First-principles data

DFT (r2SCAN) run on Hf2MnIr2NiAl2 (P-4m2), on the lattice of Ti2MnIr2NiAl2 finished: density of states within about 0.2 eV of the Fermi level = 0.407 states/eV per atom, shear modulus (Hill average) = 111.5 GPa, Young's modulus (Hill average) = 298.4 GPa, elastic constant C11 = 475.7 GPa, elastic constant C12 = 190.0 GPa, elastic constant C13 = 256.0 GPa
MACE-MPA-0 (machine-learned potential) run on MgY2SiO6 (R-3) finished: bulk modulus = 150 GPa
DFT (r2SCAN) run on zinc-blende Si₀.₅Ge₀.₅ finished: density = 3.926 g/cm³, mean distance to the nearest neighbour = 2.401 Å, lattice constant a = 5.544 Å, mean distance from the Si site to its 4 nearest neighbours = 2.401 Å
RPA@r2SCAN run on hexagonal Na1 S2 Sc1 (P6₃/mmc, hexagonal) finished: formation energy = -2.1 eV per atom
DFT-PBEsol run on cubic Co1 Ge1 (F4̄3m, cubic) finished: formation energy = 0.5 eV per atom
r2SCAN+D4 run on monoclinic C₁₄H₁₂F₄I₂N₂ (P2₁/c, monoclinic) finished: hole mass (harmonic mean over directions) = 3.471 m_e
DFT-PBEsol run on Ta3Mo5 (R32) finished: reflectance at 589 nm = 65.67 %, refractive index at 193 nm = 1.413, extinction coefficient at 193 nm = 3.094
DFT (r2SCAN) run on cubic Au1 Hf1 Mn1 Rh1 (F4̄3m, cubic) finished: density = 13.16 g/cm³, mean distance to the nearest neighbour = 2.796 Å, lattice constant a = 6.456 Å, mean distance from the Au site to its 8 nearest neighbours = 2.796 Å
MACE-MPA-0 (machine-learned potential) run on YNi7Al4 (Pm) finished: formation energy = -0.5 eV per atom
DFT (r2SCAN) run on rhombohedral N1 O1 Ti6 (R3̄, rhombohedral) finished: lattice constant a = 5.124 Å, lattice constant c = 14.44 Å, density = 4.813 g/cm³, mean distance to the nearest neighbour = 2.056 Å
DFT (r2SCAN) run on cubic Ir1 Ti2 (Fd3̄m, cubic) finished: calculated band gap = 0.0 eV
DFT (r2SCAN) run on trigonal Ag3 Co5 (P3m1, trigonal), ferromagnetically ordered finished: formation energy = 0.3 eV per atom
DFT (r2SCAN) run on Ba2Cu2STeF2 (P4mm) finished: calculated smallest direct gap = 1.551 eV
DFT (r2SCAN) run on cubic Cr2 U1 (Fd3̄m, cubic) finished: volume = 15 Å³ per atom
hybrid DFT (HSE06) run on monoclinic Cs1 Na1 S2 Zn1 (C2/c, monoclinic), uniaxial strain ∥ [100]: -3% finished: lattice constant a = 7.616 Å, lattice constant b = 12.42 Å, lattice constant c = 6.388 Å, density = 3.574 g/cm³, mean distance to the nearest neighbour = 2.668 Å, shortest distance from S to its first shell of neighbours = 2.363 Å
optB88-vdW run on orthorhombic Ge4 Sc3 (Cmcm, orthorhombic) (remark: doubtful: it includes the strain energy of another functional's geometry) finished: formation energy = -0.7 eV per atom
PET-OMat-S (machine-learned potential) run on tetragonal Ag1 Al1 Ga2 La1 (I4̄m2, tetragonal) finished: elastic constant C44 = 51.01 GPa, Poisson's ratio (Hill average) = 0.254, longitudinal speed of sound in a polycrystal = 4.477 km/s, transverse speed of sound in a polycrystal = 2.571 km/s, elastic Debye temperature = 309.1 K
OFR2 run on rhombohedral Fe2 Sn4 Zn1 (R3̄m, rhombohedral) (remark: not the ground state) finished: density of states within about 0.2 eV of the Fermi level = 0.474 states/eV per atom, spin polarisation near the Fermi level = -17.95 %, largest spin moment on one atom = 2.093 μB
DD-PBE0 run on monoclinic F6 N1 Nb1 O2 (C2/m, monoclinic), at 1 GPa finished: calculated smallest direct gap = 9.219 eV
DFT (r2SCAN) run on monoclinic Cr1 N5 Ti2 Zr2 (Cm, monoclinic), 120° spin spiral finished: largest spin moment on one atom = 2.310 μB, energy relative to the parallel start = 86.55 meV per Cr atom
DFT (r2SCAN) run on monoclinic Au1 Rb1 Se2 Te1 (C2/c, monoclinic) finished: elastic Debye temperature = 96.44 K
hybrid DFT (HSE06) run on ScSb (P63/mmc) finished: calculated band gap = 0.0 eV
CHGNet 0.3.0 (machine-learned potential) run on NiWO4 (P2/c) finished: volume = 11 Å³ per atom [experimental value: volume = 10.65 Å³/atom (diffraction)]
hybrid DFT (HSE06) run on orthorhombic N3 O1 Ta1 Y2 (Immm, orthorhombic), at 15 GPa finished: longest distance from Y to its first shell of neighbours = 2.139 Å, change in volume = -6.199 %